First-principles data

ordered Ga$_{0.5}$Al$_{0.5}$N (space group No. 156) was studied in DFT (PBEsol), where its density equals 4.739 g/cm³, its mean distance to the nearest neighbour equals 1.909 Å, its lattice constant a equals 3.146 Å, its lattice constant c equals 5.098 Å and its mean distance from the Ga site to its 4 nearest neighbours equals 1.940 Å.

WTiC$_2$ (space group No. 187) was studied in DFT (PBEsol), where its density equals 10.26 g/cm³, its mean distance to the nearest neighbour equals 2.181 Å, its lattice constant a equals 2.937 Å, its lattice constant c equals 5.544 Å and its mean distance from the Ti site to its 6 nearest neighbours equals 2.208 Å.

Within DFT (r2SCAN), cubic silicon hexaboride is found to have a density of 2.192 g/cm³, a mean distance to the nearest neighbour of 1.852 Å, a lattice constant a of 4.130 Å and a mean distance from the Si site to its 24 nearest neighbours of 3.035 Å. As measured, it has a = 4.13 Å (diffraction). As measured, SiB6 (orthorhombic, Pnnm) has a density of 2.47 g/cm³.

ordered Na$_{0.75}$Li$_{0.25}$Cl (space group No. 221) was studied in DFT (PBEsol), where its density equals 2.177 g/cm³, its mean distance to the nearest neighbour equals 2.748 Å, its lattice constant a equals 5.496 Å, its mean distance from Li to its 6 nearest neighbours equals 2.748 Å and its mean distance from Na to its 6 nearest neighbours equals 2.748 Å.

Within DFT (PBEsol), AlZrC$_2$ (space group No. 166) is found to have a density of 5.224 g/cm³, a mean distance to the nearest neighbour of 2.229 Å, a lattice constant a of 3.243 Å, a lattice constant c of 14.89 Å and a mean distance from the Al site to its 6 nearest neighbours of 2.211 Å.

B1 lithium chloride was studied in DFT (PBEsol), where its density equals 2.172 g/cm³, its mean distance to the nearest neighbour equals 2.530 Å, its lattice constant a equals 5.061 Å and its mean distance from the Cl site to its 6 nearest neighbours equals 2.530 Å. When it is measured, the density is 2.068 g/cm³ (single crystal, 295 K) and a = 5.13 Å (rock-salt (B1), 298 K).

Within DFT (PBEsol), NaMg$_2$ (space group No. 63) is found to have a density of 1.557 g/cm³, a mean distance to the nearest neighbour of 3.177 Å, a lattice constant a of 9.852 Å, a lattice constant b of 5.863 Å, a lattice constant c of 5.287 Å and a mean distance from Na to its 12 nearest neighbours of 3.324 Å.

YGa$_2$ (space group No. 191) was studied in DFT (PBEsol), where its density equals 6.258 g/cm³, its mean distance to the nearest neighbour equals 2.649 Å, its lattice constant a equals 4.164 Å, its lattice constant c equals 4.035 Å and its mean distance from the Ga site to its 3 nearest neighbours equals 2.404 Å. In experiments on it, a = 4.211, c = 4.112 Å (diffraction).

Within DFT (PBEsol), distrontium silicide (space group No. 62) is found to have a density of 3.506 g/cm³, a mean distance to the nearest neighbour of 3.167 Å, a lattice constant a of 7.972 Å, a lattice constant b of 5.093 Å, a lattice constant c of 9.487 Å and a mean distance from the Si site to its 9 nearest neighbours of 3.362 Å. Experimentally, it has a = 8.13, b = 5.16, c = 9.54 Å (diffraction, on the paper's own axes).

Within DFT (PBEsol), B2 PdCu (space group Pm-3m) is found to have a density of 10.86 g/cm³, a mean distance to the nearest neighbour of 2.565 Å, a lattice constant a of 2.962 Å and a mean distance from the Pd site to its 8 nearest neighbours of 2.565 Å. As measured, it has a = 2.995 Å (CsCl type (B2)).

Within DFT (PBEsol), rock-salt tin antimonide is found to have a density of 7.081 g/cm³, a mean distance to the nearest neighbour of 3.044 Å, a lattice constant a of 6.087 Å and a mean distance from the Sb site to its 6 nearest neighbours of 3.044 Å. Experiment gives it a density of 6.94 g/cm³ (B1) and a = 6.13 Å (NaCl type).

TiNb$_3$C$_4$ (space group No. 221) was studied in DFT (PBEsol), where its density equals 7.230 g/cm³, its mean distance to the nearest neighbour equals 2.207 Å, its lattice constant a equals 4.415 Å, its mean distance from Ti to its 6 nearest neighbours equals 2.207 Å and its mean distance from Nb to its 6 nearest neighbours equals 2.207 Å.

Within DFT (PBEsol), magnesite (MgCO3) (space group R-3c) is found to have a density of 3.016 g/cm³, a mean distance to the nearest neighbour of 1.454 Å, a lattice constant a of 4.648 Å, a lattice constant c of 14.88 Å and a mean distance from the Mg site to its 6 nearest neighbours of 2.098 Å. As measured, it has a density of 3.01 g/cm³ and a = 4.628, c = 15.055 Å (calcite-type rhombohedral, 300 K, hexagonal setting, energy-dispersive powder XRD).

GaAl2P3 (space group I-4m2) was studied in DFT (PBEsol), where its density equals 2.945 g/cm³, its mean distance to the nearest neighbour equals 2.364 Å, its lattice constant a equals 3.865 Å, its lattice constant c equals 16.36 Å and its mean distance from the P site to its 4 nearest neighbours equals 2.365 Å.

Within DFT (r2SCAN), TiNbWAl$_5$ (space group No. 123) is found to have a density of 6.046 g/cm³, a mean distance to the nearest neighbour of 2.770 Å, a lattice constant a of 3.917 Å, a lattice constant c of 8.225 Å and a mean distance from the W site to its 12 nearest neighbours of 2.815 Å.

WC-type hafnium monosulfide was studied in DFT (PBEsol), where its density equals 10.54 g/cm³, its mean distance to the nearest neighbour equals 2.579 Å, its lattice constant a equals 3.354 Å, its lattice constant c equals 3.406 Å and its mean distance from the Hf site to its 6 nearest neighbours equals 2.579 Å. When it is measured, a = 3.375, c = 3.435 Å (hexagonal).